DFT results

crystal, space group, system, functional, remark, result, experiment
Zn₂NBr, #156, -, GGA-PBE, -, volume 20 Å³/atom, -
Sr₂HfPbO₆, #123, -, TPSS, doubtful: it includes the strain energy of another functional's geometry, formation energy -2.5 eV/atom, -
ScSbTe3, -, sheet, rev-vdW-DF2, -, calculated smallest direct gap 1.022 eV, -
kyanite (Al₂SiO₅), #2, -, SevenNet-0+D3(BJ) (machine-learned potential), -, volume 9 Å³/atom, volume = 9.14 Å³/atom (diffraction)
SnSiTe, #129, -, rev-vdW-DF2, -, density of states within about 0.2 eV of the Fermi level 0.452 states/eV per atom, -
LaF₃, #62, +0.5% [100] uniaxial strain, PET-OMat-S (machine-learned potential), without LO-TO splitting, highest zone-center phonon 434 cm-1, -
GaAlP₂, #160, (0001)-plane biaxial strain: +3%, GGA-PBEsol, -, lattice constant a 3.973 Å; lattice constant c 18.62 Å; density 3.105 g/cm³; mean distance to the nearest neighbour 2.367 Å; shortest distance from Ga to its first shell of neighbours 2.366 Å; longest distance from Ga to its first shell of neighbours 2.411 Å, -
Sc₄SiO₈, #12, under 1.5 GPa pressure, GGA-PBEsol, -, hole mass (harmonic mean over directions) 1.863 m_e, -
NbCrCN, P3m1, -, SevenNet-l3i5 (machine-learned potential), -, volume 10 Å³/atom, -
RbO₄I, #216, -, PBE0, -, calculated band gap 4.7 eV, -
In6SbAs5, P3m1, -1% uniaxial strain along [0001], PBE+D3(BJ), -, volume 30 Å³/atom, -
CaAl₂ZrO₆, #155, -, GGA-PBEsol, doubtful: it includes the strain energy of another functional's geometry, formation energy -3.3 eV/atom, -
high-temperature clinoenstatite (MgSiO₃), #15, under 2.5 GPa pressure, GGA-PBEsol, -, volume 11 Å³/atom, MgSiO3 (Pbca) at ambient pressure: volume = 10.41 Å³/atom (diffraction)
CoPt₂NiSi₂, #160, under 20 GPa pressure, rSCAN, -, density of states within about 0.2 eV of the Fermi level 0.277 states/eV per atom, -
InGaN2, Cm, -1.5% biaxial strain in the (010) plane, GGA-PBEsol, -, longest distance from N to its first shell of neighbours 2.176 Å; strain normal to the (010) plane 1.256 %, -
GaScN₂, #156, at the lattice parameters of GaAlN₂, GGA-PBEsol, -, calculated band gap 3.1 eV, -
Mg2TiSiO6, R3, -, SevenNet-0 (machine-learned potential), without LO-TO splitting, highest zone-center phonon 715 cm-1, -
Mo2S3Se, P3m1, -3% biaxial strain in the (0001) plane, PBE+D3(BJ), -, lattice constant a 3.083 Å; lattice constant c 12.37 Å; density 5.985 g/cm³; mean distance to the nearest neighbour 2.403 Å; shortest distance from Se to its first shell of neighbours 2.505 Å; longest distance from Se to its first shell of neighbours 2.505 Å, -
InBPSb, #25, -, DFT-LDA, without LO-TO splitting, highest zone-center phonon 788 cm-1, -
Co3Ge2Se2, R-3m, -1.2% uniaxial strain along [0001], GGA-PBEsol, -, volume 14 Å³/atom, -
InAl₂As₂Sb, #44, -0.8% [010] uniaxial strain, DFT-LDA, -, volume 26 Å³/atom, -
GeSiO₄, #65, (001)-plane biaxial strain: +0.8%, GGA-PBEsol, -, lowest optical phonon at the zone centre (negative if imaginary) 184.2 cm⁻¹; mean electronic relative permittivity 3.905, -
SrPbNb₂O₆, #123, +2% [001] uniaxial strain, GGA-PBE, -, lattice constant a 4.047 Å; lattice constant c 8.330 Å; density 7.019 g/cm³; mean distance to the nearest neighbour 2.203 Å; shortest distance from O to its first shell of neighbours 2.024 Å; longest distance from O to its first shell of neighbours 2.117 Å, -
β-BiI, C2/m, -, HSE06@PBE, -, calculated smallest direct gap 1.180 eV, band gap = 0.09 eV (ARPES)